At the GGA-PBEsol level, a neutral As-on-Sb antisite (site 1 of 4) in In5GaAs2Sb4 in Pm (24-atom cell) shows a density of electronic states g(E) within roughly 0.4 eV on either side of the Fermi level of 0.499 states/eV per atom.
At the r²SCAN level, Zn substituting for Mg (ZnMg) in B4Co4MgSc in P4/mmm (1 out of 4) shows a substitution energy E_sub of 0.8 eV.
According to HSE, GeHgK2Se4(100) surface in I-42m (4.0-Å-thick slab) has a surface energy σ of 0.2 J m-2.
According to SCAN+rVV10, Ti substituting for Ru (TiRu) in FeSi-type RuSi in P213 (1 out of 16) (remark: doubtful: it includes the strain energy of another functional's geometry) has a substitution energy E_sub of 0.2 eV.
According to HLE17, Ga2S3Se2 in Cm (remark: doubtful) has a hole effective mass (harmonic mean over directions) of 1.722 m0.
According to GGA-PBEsol, a neutral Ca-on-Pd antisite (CaPd) in Ca6GePd2 in P31m (27-site supercell) has a mean outward relaxation of the nearest neighbours around the defect of 0.217 angstrom and a largest displacement magnitude among host-lattice atoms of 1.360 angstrom.
According to GGA-PBEsol, CoNiW2(010) surface in C2/m (4.2-Å-thick slab) has a vacuum work function of 4.2 eV.
According to r²SCAN+D3(BJ), a 2D sheet of Ca2I6Pb in P-31m (2 monolayers) has an effective mass of electrons of 0.77 m0.
According to GGA-PBEsol, AgCo3Ir2 in Pmm2 has an average volume per atom of 13 Å^3/atom.
At the PET-OMat-S (machine-learned potential) level, Al5NiY in P4/mmm shows an elastic stiffness constant C44 of 55.98 GPa and a Poisson's ratio (Voigt–Reuss–Hill average) of 0.210.
At the r²SCAN+rVV10 level, Ge substituting for Cr (GeCr) in B1 CrN (1 out of 16) (remark: not the ground state) shows a density of electronic states g(E) within roughly 0.4 eV on either side of the Fermi level of 0.178 states/eV per atom, a degree of spin polarisation around E_F of 35.59 %, a net μ_spin per cell of 44.41 Bohr magnetons and a maximum local spin moment of 2.661 Bohr magnetons.
At the HISS level, alpha-MoNiO4 shows a computed max. energy gap near E_F of 4.625 eV, a computed energy gap between occupied and unoccupied states of 4.625 eV and a maximum local spin moment of 1.758 Bohr magnetons. Measurements on it find an optical gap of 2.81 eV (powder, UV-Vis diffuse reflectance) and an ordered moment of 1.62 μB (for Ni, 1.5 K, neutron powder diffraction).